DFT-r2SCAN gives tetragonal Fe2CoSiN4 (#121) a formation enthalpy of -0.41 eV/atom.

DFT-r2SCAN predicts that EuPtAs (I41md) has a total magnetic moment per atom of 0.00 μ_B/atom. Measurements on EuPtAs (I41md) find a saturation moment per atom of 2.333 μB (tetragonal LaPtSi-type, single crystal, in a saturating field, 2 K, isothermal magnetisation).

r²SCAN+D4 predicts that triclinic C6H3N2Cl (#1) has a theoretical minimum direct energy gap of 3.43 eV.

r²SCAN+rVV10 predicts that trigonal Ga2FeS4 has a volume of 19.9 Å³/atom. Experimentally, Ga2FeS4 (P-3m1) has a volume of 19.91 Å³/atom (diffraction).

DD-r²SCANH predicts that rock-salt LiCl has a theoretical band gap of 9.84 eV. In experiments on it, the band gap is 9.4 eV.

r²SCAN+U gives Ca2FeO4 (P31m) a volume of 11.7 Å³/atom.

r²SCAN+rVV10 gives hexagonal KAs4O6I (#191) a crystallographic density D_x of 4.29 g/cm³, a decomposition energy ΔE_d (compound minus competing phases) of -38 meV per atom and a cohesive energy per atom of 4.05 eV/atom.

r²SCAN, harmonic predicts that hexagonal Pt4NiLa (#187) has a lowest Γ-point optical phonon frequency (r2SCAN, negative if imaginary) of 51 cm^-1, a r2SCAN wavenumber of the highest optical mode at Γ excluding the non-analytical term of 230 cm^-1, a DFT (r2SCAN) frequency of the lowest-lying period-doubling lattice mode (imaginary taken as negative) of 13 cm^-1, a r²SCAN minimum phonon frequency (negative if imaginary, otherwise set to 0) of 0 cm^-1, a phonon cutoff frequency from r2SCAN of 252 cm^-1 and a mean phonon wavenumber at the r²SCAN level of 122 cm^-1.

r²SCAN+rVV10 predicts that orthorhombic Ni3Rb2As4 (#69) has a volume of 28.2 Å³/atom.

r²SCAN+U, quasi-harmonic to first order gives Al3CrO6 (R3) an average linear thermal expansion coefficient at 300 K (r2SCAN+U) of 5.4 ppm/K, a mean linear thermal expansion coefficient from 300 to 1000 K calculated with r2SCAN+U of 7.4 ppm/K and an average Grüneisen parameter at 300 K (r2SCAN+U) of 1.28.

r²SCAN+rVV10 gives chalcopyrite MgSiAs2 a formation enthalpy of -0.41 eV/atom.

DFT-r2SCAN predicts that hexagonal AgSrSb (#194) has a total magnetic moment per atom of 0.00 μ_B/atom.

DFT-HSE06 gives orthorhombic GaSeI (#29) a theoretical minimum direct energy gap of 2.97 eV.

DFT-r2SCAN gives cubic Ni4MnSc (#216) a volume of 12.7 Å³/atom.

r²SCAN+U predicts that LiCoO2 (Fd-3m) (element: Li) has a theoretical E_g (Li fully extracted) of 1.38 eV.

DFT-HSE06 gives AgI-IV a theoretical band gap of 2.43 eV. When AgI (P63mc) is measured, the band gap is 2.8 eV.

r²SCANh gives rhombohedral TlNaO2 (#166) a theoretical band gap of 1.75 eV.

DFT-r2SCAN gives hexagonal Al3Pd2Gd (#191) a shear modulus G of 67.5 GPa and an E of 171 GPa.

DFT-r2SCAN predicts that K4Li2Pr4Bi5 (P-3m1) (remark: 4f moments left out) has a total magnetic moment per atom of 0.00 μ_B/atom.

r²SCAN+U gives tetragonal CrKF3 (#140) a volume of 14.7 Å³/atom. Experimentally, it has a volume of 14.69 Å³/atom (diffraction).

DFT-r2SCAN predicts that orthorhombic As2O3 (#62) (spin polarization neglected) has a crystallographic density D_x of 4.18 g/cm³ and a cohesive energy per atom of 3.98 eV/atom. Experiment gives As2O3 (arsenolite, Fd-3m) a density of 3.86 g/cm³ (298 K). Experiment gives As2O3 (arsenolite, Fd-3m) a cohesive energy of 4.1007 eV per atom (0 K).

DFT-PBE gives orthorhombic Ag2Rb5F8 (#71) a largest local moment of 0.52 μ_B, a magnetization of 0.03 T and an energy change from FM to the most stable non-FM ordering of 0.0 meV per magnetic atom.

DFT-r2SCAN predicts that orthorhombic InCdHg2 (#21) has a volume of 25.2 Å³/atom.

DFT-r2SCAN predicts that tetragonal PtPdCo2 (#82) has a crystallographic density D_x of 13.14 g/cm³, a decomposition energy ΔE_d (compound minus competing phases) of 86 meV per atom, a cohesive energy per atom of 4.82 eV/atom and a total density of states (TDOS) at E_F of 0.81 per eV per atom.